## Zr2Pd9In (I4mm)
DFT-r2SCAN results
shortest Zr–Pd distance: 2.77 Å
distance between nearest palladium atoms: 2.81 Å
shortest Pd–In distance: 2.82 Å

## C$_{24}$H$_{18}$Cl$_{2}$N$_{4}$O$_{2}$ (P$\bar{1}$)
r2SCAN+rVV10 results
EFG V$_{zz}$ (O): -12.8 ×10²¹ V/m²
EFG asymmetry parameter η at the O site: 0.82
O NQCC (absolute value): 7.90 MHz
maximum oxygen nuclear quadrupole resonance (NQR) frequency: 2.15 MHz
EFG V$_{zz}$ (Cl): -2.02 ×10²¹ V/m²
EFG asymmetry parameter η at the Cl site: 0.39

## Ba3In2WO9 (Immm)
r2SCAN shifted to the HSE06 gap results
lowest photon energy with direct absorption coefficient α$_{dir}$ ≥ 1 μm⁻¹: 4.33 eV
calculated energy difference ΔE (absorption onset minus band gap): 0.51 eV
lowest photon energy with direct absorption coefficient α$_{dir}$ ≥ 10 μm⁻¹: 4.73 eV
589 nm absorption coefficient due to k-conserving transitions: 0.00 per μm
limiting efficiency of a 0.5-micrometre-thick solar cell based on the direct absorption spectrum: 0.0 %

## Mn$_{5}$O$_{8}$ (C2/m)
DFT-HSE06 results
magnitude of the largest Mn magnetic moment within atomic spheres: 4.23 μ_B
lab value: ordered moment = 2.4 μB (for Mn, 9 K, neutron powder diffraction)

## NiIr$_{5}$Ga$_{4}$ (P4/mmm)
DFT-r2SCAN results
m(Ni): 1.05 μ_B

## BaMn4Se8 (R-3m)
r2SCAN+rVV10 results
calculated insulating-spin bandgap: 0.99 eV

## Ca$_{2}$Ga$_{2}$GeO$_{7}$ (P2$_{1}$)
DFT-r2SCAN results
single-crystal elastic constant C11: 159 GPa
single-crystal elastic constant C12: 49.3 GPa
single-crystal elastic constant C13: 52.6 GPa
single-crystal elastic constant C22: 161 GPa
single-crystal elastic constant C23: 82.0 GPa
single-crystal elastic constant C33: 162 GPa

## BaRhPtGe$_{2}$ (I$\bar{4}$m2)
DFT-r2SCAN results
interband part of Im ε(ω) at a photon energy of 0.5 eV: 32
interband part of Im ε(ω) at a photon energy of 0.75 eV: 29
interband part of Im ε(ω) at a photon energy of 1 eV: 22
interband part of Im ε(ω) at a photon energy of 1.25 eV: 19
interband part of Im ε(ω) at a photon energy of 1.5 eV: 18
interband part of Im ε(ω) at a photon energy of 2 eV: 14

## Y$_{2}$Ni$_{3}$PtGa$_{2}$ (P3m1)
DFT-r2SCAN results
unscreened Drude plasma energy: 4.78 eV
minimum unscreened ħω_p over polarizations: 3.60 eV
lowest plasmon excitation energy: 13.84 eV
localized surface plasmon resonance quality factor −ε$_{1}$/ε$_{2}$ at 633 nm: 0.42
α$_{s}$ (opaque sample): 38 %
visible light transmittance of a 10 nm film: 35 %

## Sc6Rh5Au (Cmmm)
DFT-r2SCAN results
incompressibility: 143 GPa

## Nb$_{3}$Mn$_{8}$Ga (R3m)
DFT-r2SCAN results
atomic volume: 14 Å³ per atom

## Sc6Pd5Sb (Cmmm)
DFT-r2SCAN results
electron occupation of the 3d subshell per scandium atom: 1.8
scandium 3d band centre (filled states only, Fermi level at zero): -2.38 eV
electron occupation of the 4d subshell per palladium atom: 9.3
palladium 4d band centre (filled states only, Fermi level at zero): -3.56 eV
electron occupation of the 5s subshell per antimony atom: 1.6
antimony 5s band centre (filled states only, Fermi level at zero): -10.37 eV

## RbPb$_{2}$NpBr$_{8}$ (P2/m)
r2SCAN+U results
electron occupation of the 4p subshell per rubidium atom: 6.0
mean energy of the filled rubidium 4p states measured from the valence band edge: -10.01 eV
electron occupation of the 6s subshell per lead atom: 2.0
mean energy of the filled lead 6s states measured from the valence band edge: -7.27 eV
electron occupation of the 6p subshell per lead atom: 1.3
electron occupation of the 6d subshell per neptunium atom: 1.7

## LiLaNiSn (F$\bar{4}$3m)
DFT-r2SCAN results
average Bader volume of Li: 3.6 Å3
average Bader volume of La: 22.8 Å3
average Bader volume of Ni: 19.5 Å3
average Bader volume of Sn: 32.0 Å3

## Cu$_{2}$(SO$_{4}$)$_{3}$ (R$\bar{3}$)
DFT-HSE06 results
calculated E$_{g}$: 1.6 eV

## Zr$_{2}$Ta$_{3}$Fe (R$\bar{3}$m)
DFT-r2SCAN results
Fe-site μ$_{spin}$ magnitude (incl. SOC): 1.59 μ_B

## Nb$_{2}$CuAs (P2$_{1}$/m)
DFT-r2SCAN results
ΔH$_{f}$: -0.4 eV per atom

## Cr$_{2}$Ni$_{6}$Rh (Fmmm)
DFT-r2SCAN results
DOS(E$_{F}$): 1.04 per eV per atom

## Rh$_{2}$HfGe (I4/mmm)
DFT-r2SCAN results
interband part of Im ε(ω) at a photon energy of 0.5 eV: 41
interband part of Im ε(ω) at a photon energy of 0.75 eV: 26
interband part of Im ε(ω) at a photon energy of 1 eV: 17
interband part of Im ε(ω) at a photon energy of 1.25 eV: 18
interband part of Im ε(ω) at a photon energy of 1.5 eV: 20
interband part of Im ε(ω) at a photon energy of 2 eV: 25

## CrMnRhSi (F-43m)
DFT-r2SCAN results
real relative permittivity (n² − k²) at 633 nm: 13
imaginary part of the relative permittivity at 633 nm: 17

## LiHgPO4 (I-4, no. 82)
DFT-r2SCAN results
conduction-band effective mass: 0.65 m0

## TaMoS$_{4}$ (Cm)
DFT-HSE06 results
calculated E$_{g}$: 0.6 eV

## MnNi$_{12}$Ge$_{3}$ (P4/mmm)
DFT-r2SCAN results
magnetic polarization J: 0.47 T
Fermi-level spin polarization: -54 %

## YMgZn$_{17}$ (R3m)
DFT-r2SCAN results
wavelength of the dip in R(λ): 670 nm
reflectance R(λ$_{dip}$): 66 %